Computed values

According to HSE06@PBE, a sheet of Ca2ZnCl6 has a calculated minimum direct band gap of 5.899 eV.
As measured, AlN (F-43m) has a highest zone-centre phonon of 646 cm⁻¹ (film, infrared spectroscopic ellipsometry). According to PBEsol+D3, 2H-AlN (+1.6% strain applied along the [0001] axis) (remark: without LO-TO splitting) has a top zone-centre optical mode of 720 1/cm.